Computed values

Task: estimate the TPSS result for Ta2NbMoC4 in C2/m ((100) in-plane biaxial strain of +1.5%, no out-of-plane cell relaxation).
Answer: electronic DOS in a window of about ±0.2 eV centered on the Fermi energy 0.315 states/eV per atom

Task: estimate the LDA result for VRuO4 in Cmmm.
Answer: Fermi-level density of states 0.643 states/eV per atom

Task: estimate the PBE result for Al3P2As in Cm.
Answer: cell volume per atom 21.8 A^3/atom

Experimentally, Fe (Fm-3m) has an ordered moment of 0.7 μB (γ (fcc), for Fe, approximate, metastable γ-Fe at low temperature).
Task: estimate the LDA result for fcc Fe in Fm-3m (remark: not the ground state).
Answer: electronic DOS in a window of about ±0.2 eV centered on the Fermi energy 1.817 states/eV per atom, average Fermi velocity 3.451 10⁵ m/s and maximum local spin moment 0.000 μB

Task: estimate the AM05 result for SnGe2SiO8 in P3m1.
Answer: me* 0.39 mₑ

Q: What does PET-OMat-S+D3(BJ) (machine-learned potential) give for Li6S2HBr in C2 (remark: without LO-TO splitting)?
A: The highest optical phonon frequency at Γ is 1184 1/cm.

Q: What does PET-OMat-S (machine-learned potential) give for NaBiTe2 in R3m (remark: doubtful: it relaxed to a cell whose proportions differ from the given one's by over 8%)?
A: The Hill shear modulus is 2.89 GPa, the Hill Young's modulus EH is 8.15 GPa, the elastic constant C11 is 28.67 GPa, the elastic constant C12 is 25.98 GPa, the elastic constant C13 is 6.71 GPa and the elastic constant C33 is 17.83 GPa.

In experiments on unstrained FeCo2Ga (Fm-3m), the saturation moment per atom is 1.29 μB.
Q: What does PBEsol give for FeCo2Ga in Cmmm (+3% (001) biaxial strain)?
A: The net magnetic moment μ is 1.25 μB per atom.

In experiments on InSe (P-6m2), the band gap is 1.31 eV (4 K, near-band-edge photoluminescence peak).
Task: estimate the HSE06@PBE result for ε-InSe.
Answer: theoretical band gap 0.89 eV

Task: estimate the PBEsol result for Cs5Cl3Br2 in Immm (remark: doubtful).
Answer: hole effective mass (harmonic mean over directions) 1.465 mₑ

Task: estimate the rVV10 result for WMo3Te8 in Pmm2 (+2% (010) biaxial strain).
Answer: lattice constant a 3.670 Å, unit-cell edge length b 14.07 Å, lattice constant c 6.359 Å, density 7.547 g/cm3, mean nearest-neighbour distance 2.780 Å and smallest first-neighbour distance of molybdenum 2.780 Å

In the lab, Cr2O3 (R-3c) at ambient pressure shows a volume of 9.64 Å³/atom (diffraction).
Task: estimate the PBE result for Cr2O3 in R-3c (at 2.5 GPa).
Answer: cell volume per atom 9.6 A^3/atom

Task: estimate the r2SCAN result for vacancy-ordered double perovskite Rb2PtI6 (-1.5% (001) biaxial strain).
Answer: density 5.163 g/cm3, mean nearest-neighbour distance 2.975 Å, smallest first-neighbour distance of rubidium 3.966 Å, distance from rubidium to the furthest atom in its first coordination sphere 4.025 Å and strain component in the direction normal to (001) 1.564 %

In experiments on SrPtIn2 (Cmcm), a = 4.475, b = 10.91, c = 7.876 Å (powder, X-ray diffraction, on the paper's own axes).
Q: What does PBE give for SrPtIn2 in Cmcm?
A: The lattice constant a is 4.536 Å, the unit-cell edge length b is 11.09 Å, the lattice constant c is 8.017 Å, the density is 8.437 g/cm3, the mean nearest-neighbour distance is 2.896 Å and the smallest first-neighbour distance of indium is 2.819 Å.

Task: estimate the LDA result for Li5PS4Cl2 in Amm2 ([010] axis strained uniaxially by +1.5%).
Answer: theoretical band gap 2.60 eV

Q: What does r2SCAN give for KAuC2N2 in R-3?
A: The theoretical lowest direct band-gap energy E_dir is 2.902 eV.

Task: estimate the PET-MAD-S 1.6 (machine-learned potential) result for a two-dimensional (2D) nanosheet of CdPb5O6 (εyy = +1%, other strain components zero, y in-plane and ⊥ shortest lattice vector).
Answer: E_strained − E_unstrained 0.373 meV per atom and in-plane uniaxial stress (+ tensile, − compressive) 0.294 N/m

Q: What does r2SCAN give for cubic LaTiO3 in Pm-3m (+2.4% biaxial strain in the (001) plane, other dimensions held)?
A: The mean nearest-neighbour distance is 2.157 Å, the smallest first-neighbour distance of lanthanum is 2.817 Å and the distance from lanthanum to the furthest atom in its first coordination sphere is 2.850 Å.

Task: estimate the LDA result for AsNbO4 in Cmmm (remark: doubtful: the gap is so narrow that the bands may be inverted).
Answer: hole effective mass (harmonic mean over directions) 1.498 mₑ

Q: What does LDA give for TiO2-II ([001] axis strained uniaxially by +1.6%)?
A: The lowest zone-center optical phonon frequency (negative if imaginary) is 152.1 1/cm.

Task: estimate the MACE-MPA-0 (machine-learned potential) result for Sr2HfZrO6 in I4/m.
Answer: lowest zone-center optical phonon frequency (negative if imaginary) -85.00 1/cm

Q: What does PET-MAD-S 1.6 (machine-learned potential) give for CdPbP2 in R3m (remark: without LO-TO splitting)?
A: The highest optical phonon frequency at Γ is 287 1/cm.

Task: estimate the PBEsol result for Cs3RbLi2In2I12 in R3m.
Answer: hole effective mass (harmonic mean over directions) 0.835 mₑ

Task: estimate the PBEsol result for Al2AsSb in P-4m2 (remark: doubtful).
Answer: cell volume per atom 26.0 A^3/atom

Task: estimate the PBEsol result for NbP in I4_1md (-1% (110) biaxial strain).
Answer: strain component in the direction normal to (110) 0.448 %

Task: estimate the AM05 result for cubic perovskite BaPbO3 (remark: doubtful).
Answer: electronic DOS in a window of about ±0.2 eV centered on the Fermi energy 0.164 states/eV per atom

Experiment gives HfO2 (PbCl2 type, Pnma) a bulk modulus of 340 GPa.
Task: estimate the SevenNet-l3i5+D3(BJ) (machine-learned potential) result for HfO2 in Pca2_1.
Answer: bulk modulus B 217 GPa

Task: estimate the PBEsol result for a two-dimensional (2D) nanosheet of CdNi2Cl6.
Answer: mean nearest-neighbour distance 2.388 Å, thickness excluding van der Waals radii 2.832 Å, lattice constant a 3.519 Å, unit-cell edge length b 18.61 Å and average nearest-neighbor distance at the 6-coordinate Cd site 2.600 Å

Q: What does PBEsol give for BaSrHf2Pt4Bi4 in R3m?
A: The cell volume per atom is 26.1 A^3/atom.

Task: estimate the PBE+D3 result for Se in P3_121 ([0001] axis strained uniaxially by +1%).
Answer: E_strained − E_unstrained 0.534 meV per atom and σ (uniaxial, tension positive) 0.647 GPa

Q: What does r2SCAN give for TaNb3N4 in R-3m?
A: The cell volume per atom is 10.7 A^3/atom.

Task: estimate the PBE result for Ni6GaBi in Pmm2 (+3% biaxial strain in the (010) plane).
Answer: lattice constant a 4.355 Å, unit-cell edge length b 5.209 Å, lattice constant c 4.642 Å, density 9.947 g/cm3, mean nearest-neighbour distance 2.525 Å and smallest first-neighbour distance of nickel 2.451 Å